Simulation summary

FePd6Bi intermetallic in Fm-3m, cubic by r2SCAN => V/N 15.8 Å^3/atom
silver cobalt chromium sulfide (AgCo2CrS4) in C2/m, monoclinic by r2SCAN => mass per unit volume 4.45 g/cc, E_hull (compound itself excluded from the hull) 45 meV/atom, cohesive energy 4.06 eV atom⁻¹
TiV2Sn intermetallic in Fm-3m, cubic by r2SCAN => V/N 16.7 Å^3/atom
elpasolite FeKRb2F6, start: HSE06 by DFT (HSE06) => HSE06 generalized Kohn–Sham gap underlying the G₀W₀ calculation 5.29 eV
COSCl2 in P2_1/c, monoclinic by r2SCAN+D4 => V/N 21.5 Å^3/atom; vs expt.: volume = 22.16 Å³/atom (130 K, diffraction)
α-CrO2H in R3m, rhombohedral by r2SCAN+U+rVV10 => magnetic moment 0.00 Bohr magnetons per atom
K2GeV3O10 in Pna21 by r2SCAN+U => V/N 14.2 Å^3/atom
ScTc in Pmma by r2SCAN => maximum local moment m_max 0.78 Bohr magnetons, volume magnetization μ0M 0.00 T, magnitude of the spin polarisation of the Fermi-level density of states 0.0 %, min(E_non-FM) − EFM -16 meV per magnetic atom
thallium copper iodide (TlCu2I3) in Cmcm, orthorhombic by r2SCAN => mass per unit volume 6.03 g/cc, E_hull (compound itself excluded from the hull) 16 meV/atom, cohesive energy 2.65 eV atom⁻¹
Cr5Ga3 in I4/mcm by PBEsol => maximum local moment m_max 1.45 Bohr magnetons, volume magnetization μ0M 0.00 T, magnitude of the spin polarisation of the Fermi-level density of states 0.0 %, min(E_non-FM) − EFM -16 meV per magnetic atom
barium chromium fluoride (Ba4CrF10) in P-1, triclinic by r2SCAN+U => V/N 17.4 Å^3/atom
uranium osmium platinum silicide (U3Os3Pt2Si) in R3m, rhombohedral by r2SCAN (remark: the magnetic order is undecided) => magnetic moment 0.00 Bohr magnetons per atom
AgScSe2 in P212121 by r2SCAN => formation energy per atom -1.26 eV atom⁻¹
vanadium oxide (VO) in Pmmn, orthorhombic by r2SCAN+U => computed direct gap Eg^dir 2.69 eV
thallium bismuth copper oxide (TlBiCu2O4) in Imm2, orthorhombic by r2SCAN+rVV10 => V/N 13.9 Å^3/atom
KNaBr2 in R-3m by r2SCAN+rVV10 => magnetic moment 0.00 Bohr magnetons per atom